Calculated properties

monoclinic Ga15CrV47BC16 (No. 6)
functional: r2SCAN
net spin moment: 0.0 μ_B/atom

triclinic KNaH4N6O18 (No. 1)
functional: r²SCAN+rVV10
net spin moment: 0.0 μ_B/atom

CsSi27Sb3 (P-31m)
functional: r2SCAN
net spin moment: 0.0 μ_B/atom

monoclinic Nb2TaRbO8 (No. 15)
functional: r²SCAN+rVV10
net spin moment: 0.0 μ_B/atom

hexagonal Ni3Co (No. 194)
functional: r2SCAN
net spin moment: 1.0 μ_B/atom
experimental value: Ni3Co (alloy, Fm-3m): saturation moment per atom 0.9625 μB (magnetic induction)

triclinic CrHgPb2O6 (No. 2)
functional: r²SCAN+rVV10
net spin moment: 0.0 μ_B/atom

tetragonal Ag16Be8Ge7RuO32 (No. 82)
functional: HSE06
net spin moment: 0.0 μ_B/atom

rhombohedral Zn2CdO3 (No. 160)
functional: r²SCAN+rVV10
net spin moment: 0.0 μ_B/atom

orthorhombic BiLa2TlO7 (No. 74)
functional: r2SCAN
net spin moment: 0.0 μ_B/atom

rhombohedral TaTi2B6 (No. 166)
functional: r2SCAN
net spin moment: 0.0 μ_B/atom

cubic Ta2Al2Zn3CaO12 (No. 201)
functional: r2SCAN
net spin moment: 0.0 μ_B/atom

monoclinic TaInO3 (No. 12)
functional: r2SCAN
net spin moment: 0.0 μ_B/atom

tetragonal Nb5Hf11N16 (No. 107)
functional: r2SCAN
net spin moment: 0.0 μ_B/atom

YBi2ScO8 (P2/c)
functional: r²SCAN+rVV10
net spin moment: 0.0 μ_B/atom

monoclinic Ti2ZrSrBaO8 (No. 5)
functional: r2SCAN
net spin moment: 0.0 μ_B/atom

orthorhombic AgLuS2 (No. 62)
functional: HSE06
net spin moment: 0.0 μ_B/atom